Calculations on TiMoS2Se2 (space group P3m1) with optB88-vdW yield a volume of 20.5 Å^3/atom.
Calculations on Bi2 Pb1 Zn1 (space group P4/mmm) with PBEsol yield a volume of 26.8 Å^3/atom.
Calculations on Fe1 Mn1 Ni1 Pt1 (space group P4mm) with PBEsol (remark: doubtful) yield a volume of 12.7 Å^3/atom.
With MEAM (force field), we obtain for 24R-silicon carbide (under biaxial strain of +2% in the (0001) plane) a volume of 10.7 Å^3/atom. Experiment gives unstrained SiC (24-layer polytype, R3m) a volume of 10.37 Å³/atom (diffraction).